DFT results

compound & space group & case & functional & remark & result & measured \\
\hline
ZrO2 & Pca21 & (100) surface, 13.1 Å film & r²SCAN0 & - & electron affinity 2.8 eV & ZrO2 (phase not stated): electron affinity = 2.5 eV \\
In4AlP3As2 & Cm & (010) surface, 6.2 Å film & DFT (LDA) & - & electron affinity 4.8 eV & - \\
HfZrCN & R3m & neutral $\mathrm{V_{Zr}}$ defect, 28-atom cell, from the pure elements & DFT-PBE & doubtful: it includes the strain energy of another functional's geometry & formation energy 5.2 eV & - \\
rhombohedral moly disulfide & - & 2D sheet, 1 layer & PET-MAD-S 1.6+D3(BJ) (machine-learned potential) & - & cleavage energy 0.5 J/m2 & - \\
B2 ScAg (110) surface & - & 12.0 Å film & PW91 & doubtful: it includes the strain energy of another functional's geometry & surface energy 1.1 J/m2 & - \\
Li$_2$NbBiO$_6$ & R-3 & - & DFT-PBEsol & - & elastic constant C13 93.35 GPa; elastic constant C33 206.0 GPa; elastic constant C44 89.61 GPa; Poisson's ratio (Hill average) 0.249; longitudinal speed of sound in a polycrystal 6.145 km/s; transverse speed of sound in a polycrystal 3.552 km/s & - \\
BaSnPCl & R3m & 2D sheet, 2 layers & LAK & doubtful & electron affinity 3.4 eV & - \\
Pd$_6$Si$_2$Ge & P-6 & - & DFT-PBEsol & - & formation energy -0.7 eV/atom & - \\
alpha-SnS & Pnma & (010) surface, 8.1 Å film & DFT-PBEsol & - & calculated smallest direct gap 1.113 eV & bulk SnS (orthorhombic puckered-layer (Pmcn), Pnma): smallest direct gap = 1.28 eV (300 K, polarized reflection/transmission) \\
potassium tetrafluoroiodate(III) & Fmmm & $\mathrm{S_{I}}$ defect, 1 in 4 & DFT (LDA) & - & net spin moment of the cell 1 μB; largest spin moment on one atom 0.632 μB & - \\
α-Sn & Fd-3m & (001) surface, 14.9 Å film, hydrogen-capped & DFT-PBE & - & ionization potential 4.7 eV & - \\
Cs2PtClF5 & I4mm & - & DFT-PBEsol & - & transverse speed of sound in a polycrystal 1.192 km/s; elastic Debye temperature 141.4 K & - \\
Fe$_3$Ni$_2$ & - & (110)-cut slab, about 8 Å thick ({321} on the underlying cubic axes) & DFT-PBEsol & - & magnetic moment 1.9 μB/atom & - \\
InGa3Se4 & Cm & sheet, 1 layer & rev-vdW-DF2 & doubtful & ionization potential 6.0 eV & - \\
VNiSi & F-43m & - & DFT-PBEsol & - & magnetic moment 0.3 μB/atom & - \\
trirutile Ta$_2$VO$_6$ & - & neutral $\mathrm{Vac_{V}}$ defect, 36-atom cell & DFT-PBE & - & mean outward shift of the defect site's first shell of neighbours 0.111 Å; largest shift of a host atom 0.153 Å & - \\
C & Fd-3m & neutral C interstitial, 32-atom cell, from the pure elements & DFT-PBEsol & doubtful: it includes the strain energy of another functional's geometry & formation energy 11.2 eV & - \\
cobalt disilicide & - & (110)-cut slab, about 10 Å thick, with W for the outermost Co & DFT-PBEsol & - & work function 4.9 eV & - \\
ZnTe & F-43m & (110) surface, 8.7 Å film & HSEsol & - & calculated smallest direct gap 2.537 eV & bulk ZnTe (F-43m): band gap = 2.26 eV \\
MgCdTe2 & I-42d & (110) surface, 9.1 Å film & PBE+D3(BJ) & - & electron affinity 3.6 eV & - \\
hcp Ni & P63/mmc & (10-10) surface, 4.3 Å film & DFT-PBE & - & work function 5.0 eV & Ni (Fm-3m): work function = 5 eV (approximate, surface before oxidation) \\
Fe$_4$Co & R-3m & - & DFT-PBEsol & - & density of states within about 0.2 eV of the Fermi level 0.567 states/eV per atom; spin polarisation near the Fermi level 1.50 %; largest spin moment on one atom 2.608 μB & - \\
Co2PtPd & Pmmm & (110) surface, 8.7 Å film & DFT-PBE & - & mean distance to the nearest neighbour 2.539 Å; distance between the film's outermost nuclei 6.667 Å; shortest distance between two atoms 2.454 Å & - \\
Na$_2$Cd$_3$S$_4$ & P-43m & - & PET-OMAD-S (machine-learned potential) & - & formation energy -0.7 eV/atom & - \\